compound & lab value & functional & calculated minimum direct energy gap [eV] \\
\hline
α-PbO2-type tin dioxide & SnO2 (Pbcn): band gap 3.74 eV (film, optical transmission) & HSE & 3.217 \\